Computed values

## Cu3Au-type TiIr3
DFT (LDA) results
volume: 14 Å³ per atom
experiment: volume = 14.21 Å³/atom (diffraction)

## PbTiS3 (space group P4mm)
DFT-PBEsol results
volume: 23 Å³ per atom